- AgCd₂GaS₄ (#31): HSE06+D3 volume per atom 22.7 Å³/atom; vs experiment: volume = 23.30 Å³/atom (293 K, diffraction)
- BiGdS₃ (#62): DFT-r2SCAN volume per atom 23.9 Å³/atom
- B₆Hf₂Y (#191): DFT-r2SCAN volume per atom 10.6 Å³/atom
- Ag₁₆Al₈In₈SSe₃₁ (#1): HSEsol volume per atom 25.4 Å³/atom
- Mn2Sb2O7 (Fd-3m): DFT-r2SCAN volume per atom 11.9 Å³/atom; vs experiment: Mn2Sb2O7 (P3121): volume = 11.81 Å³/atom (diffraction)
- AlB₆V₂ (#191): DFT-r2SCAN volume per atom 8.0 Å³/atom
- Cu3Au2 (P4/m): DFT-r2SCAN volume per atom 14.0 Å³/atom
- Sc6Fe8Ga2B32O (Cm), no spin: DFT-r2SCAN volume per atom 8.7 Å³/atom
- Na4Ni5O10 (P-1): r²SCAN+U volume per atom 10.2 Å³/atom
- AsKMn (#129): r²SCAN+rVV10 volume per atom 24.2 Å³/atom
- OsSiTa (#189): DFT-r2SCAN volume per atom 14.8 Å³/atom
- Au₂Bi₃ (#194): DFT-r2SCAN volume per atom 27.5 Å³/atom
- β-dimagnesium silicide: DFT-r2SCAN volume per atom 21.2 Å³/atom; vs experiment: volume = 21.22 Å³/atom (diffraction)
- PbS₂Sn (#11): r²SCAN+rVV10 volume per atom 25.3 Å³/atom
- C₆In₃Zr₄ (#194): DFT-r2SCAN volume per atom 14.4 Å³/atom
- CaNb2O4 (Pbcm): r²SCANh volume per atom 12.5 Å³/atom; vs experiment: volume = 12.55 Å³/atom (diffraction)